ScGa2Sb3As6 (space group P3m1)
functional: rev-vdW-DF2
formation energy from the elements: -0.1 eV per atom

ZrTeSe4 (space group C2/m)
functional: HSE06+D3(BJ)
formation energy from the elements: -0.8 eV per atom

Ca2AlSbO6 (space group Fm-3m)
functional: LDA
remark: doubtful: it includes the strain energy of another functional's geometry
formation energy from the elements: -2.8 eV per atom

LiAgTlAlS4 (space group I-4)
functional: PBEsol
formation energy from the elements: -0.7 eV per atom

Co3CuO (space group Pm-3m)
functional: r²SCAN
formation energy from the elements: 0.0 eV per atom

CaCuF6 (space group C2/m)
functional: MS-PBEl
remark: doubtful: it includes the strain energy of another functional's geometry
formation energy from the elements: -2.0 eV per atom

MnGe3S4 (space group Pmmm)
functional: MACE-MPA-0 (machine-learned potential)
remark: not the ground state
formation energy from the elements: -0.3 eV per atom

Sr2TiOsO6 (space group Fm-3m)
functional: PBEsol
formation energy from the elements: -2.6 eV per atom

P2OS2 (space group C2/m)
functional: r2SCAN+D3(BJ)
formation energy from the elements: -0.5 eV per atom

ordered Ge0.5SiSn0.5C (space group I-4m2)
functional: vdW-DF-cx
remark: doubtful: it includes the strain energy of another functional's geometry
formation energy from the elements: 0.5 eV per atom

CsCl-type indium monotelluride
functional: PBEsol
formation energy from the elements: -0.1 eV per atom
measured: InTe (I4/mcm): formation enthalpy = -71.2 kJ/mol (298.15 K, direct synthesis in a calorimetric bomb)

BiAgSeTe (space group R-3m)
functional: r²SCAN
remark: doubtful: it includes the strain energy of another functional's geometry
formation energy from the elements: -0.2 eV per atom

NbMo5Ir2 (space group P-4m2)
functional: PBEsol
formation energy from the elements: -0.2 eV per atom

ordered In0.2Sc0.8N (space group I4/m)
functional: PET-MAD-S 1.6 (machine-learned potential)
formation energy from the elements: -1.8 eV per atom

AuCuSb (space group F-43m)
functional: LDA
formation energy from the elements: 0.1 eV per atom

Mo6RhPd (space group Pm-3)
functional: HSE06
formation energy from the elements: 0.1 eV per atom

TlPdF3 (space group Pm-3m)
functional: BLYP
formation energy from the elements: -1.6 eV per atom

Ba5Hg (space group C2/m)
functional: SOGGA
formation energy from the elements: -0.2 eV per atom

Mg3Y4Ga (space group P4/mmm)
functional: PBEsol
formation energy from the elements: -0.2 eV per atom

Pb3TaHf2O9 (space group P-3m1)
functional: r²SCAN
formation energy from the elements: -2.6 eV per atom

MoCo3Si5 (space group P3m1)
functional: PET-OMat-S (machine-learned potential)
formation energy from the elements: -0.4 eV per atom

Nb6IrCo (space group I4/mmm)
functional: PET-OMat-S (machine-learned potential)
formation energy from the elements: -0.1 eV per atom

ordered LaP0.5As0.5 (space group P4/mmm)
functional: r2SCAN-L
formation energy from the elements: -1.8 eV per atom

Ge2CuS3 (space group P-3m1)
functional: HSE06
remark: doubtful: it includes the strain energy of another functional's geometry
formation energy from the elements: -0.1 eV per atom